## FeAs2 (space group Pnnm)
hybrid DFT (HSE06) results
calculated band gap: 1.24 eV
observed: band gap 0.22 eV

## hexagonal Pb₂Mo (0001) surface (space group P6₄22), 5.0 Å film
hybrid DFT (HSE06) results
calculated band gap: 0.00 eV

## zinc-blende BeS
hybrid DFT (HSE06) results
calculated band gap: 4.11 eV
observed: band gap 5.5 eV

## tetragonal TaCrO₄ (110) surface (space group I4₁md), 4.6 Å film
hybrid DFT (HSE06) results
calculated band gap: 3.63 eV
observed: bulk TaCrO4 (alloy, P42/mnm): band gap 2.82 eV (UV-vis diffuse reflectance)

## CsCl-type FeCr
DFT (PBE) results
calculated band gap: 0.00 eV

## MgZnTi2O6 (space group R3)
LDA+U results
calculated band gap: 3.52 eV

## rhombohedral AlZnScO₄ (112̄0) surface (space group R3m), 8.0 Å film
DFT (r2SCAN) results
calculated band gap: 3.65 eV

## rhombohedral Ga₄BAs₅ (space group R3m)
HSEsol results
calculated band gap: 0.42 eV

## FePt2Ni (space group P4/mmm), (110) surface, 3.8 Å film
DFT (LDA) results
calculated band gap: 0.00 eV

## silver subfluoride (Ag2F) (space group P-3m1), (11-20) surface, 6.1 Å film
r²SCAN+SOC results
calculated band gap: 0.00 eV
observed: bulk Ag2F (hexagonal, P-3m1): band gap 0 eV (a metal, no gap)

## monoclinic Al₂GaYN₄ (010) surface (space group C2/m), 4.6 Å film
DFT (LDA) results
calculated band gap: 0.00 eV

## trigonal ZnMgSSe (space group P3m1)
DFT (PBE) results
calculated band gap: 1.88 eV

## LiPd (space group P-6m2)
LDA (VWN) results
calculated band gap: 0.00 eV

## Al₂CuMg, (001)-cut slab, about 14 Å thick, with Ti for the outermost Al
DFT (PBE) results
calculated band gap: 0.00 eV

## HfNbW2O8 (space group Pmmm)
DFT (r2SCAN) results
calculated band gap: 0.00 eV

## monoclinic Pt₄TeSSe₆ (space group Pm)
rev-vdW-DF2 results
calculated band gap: 0.00 eV

## rhombohedral MnPSe₃ (space group R3̄), atomically thin sheet, 1 layer
r²SCAN+rVV10 results
remark: not the ground state; doubtful: the gap is so narrow that the bands may be crossed or inverted
calculated band gap: 0.11 eV
observed: bulk MnPSe3 (R-3): band gap 2.5 eV

## rock-salt BaTe (110) surface (space group Fm3̄m), 19.7 Å film
hybrid DFT (HSE06) results
calculated band gap: 1.94 eV

## trigonal NbMoAs₂ (101̄0) surface (space group P3̄m1), 11.5 Å film
DFT (PBE) results
calculated band gap: 0.00 eV

## hexagonal AlInO₃ (101̄0) surface (space group P6₃/mmc), 11.3 Å film
HSE06@PBE results
calculated band gap: 2.94 eV

## Sc3Sb3Se2STe6, sheet
DFT (r2SCAN) results
calculated band gap: 1.04 eV

## orthorhombic Cd₃S₂Se (space group Imm2)
optB86b-vdW results
calculated band gap: 0.74 eV

## orthorhombic NiPdGeSi (110) surface (space group Pmm2), 7.1 Å film
DFT (PBE) results
calculated band gap: 0.00 eV

## monoclinic Ga₇AlP₇Sb (space group Cm)
DFT (PBE) results
calculated band gap: 0.31 eV

## In3Al2GaS2Se4 (space group Cm)
PBE+D3(BJ) results
calculated band gap: 1.00 eV

## monoclinic Bi₄Se₅Te (space group C2/m)
hybrid DFT (HSE06) results
calculated band gap: 0.68 eV

## monoclinic W₂S₃Se (space group Cm), atomically thin sheet, 2 layers
HSE06@PBE results
calculated band gap: 1.87 eV

## rhombohedral BiSbI₆ (space group R3), atomically thin sheet, 2 layers
PBE+D3(BJ) results
calculated band gap: 2.21 eV

## orthorhombic CuCsO (100) surface (space group Cmcm), 8.9 Å film
DFT (PBEsol) results
calculated band gap: 0.76 eV

## HfO2 (space group Pca21)
DFT (PBEsol) results
calculated band gap: 4.21 eV
observed: HfO2 (phase not stated): band gap 6.0 eV (gate dielectric)

## orthorhombic Sb₂Se₃ (space group Pnma), atomically thin sheet, 2 layers
PBE0@PBE results
calculated band gap: 1.82 eV
observed: bulk Sb2Se3 (orthorhombic, Pnma): band gap 1.2 eV (0 K, approximate)

## β-PbO (space group Pbcm)
PBE+D3(BJ) results
calculated band gap: 1.99 eV
observed: band gap 2.8 eV (massicot)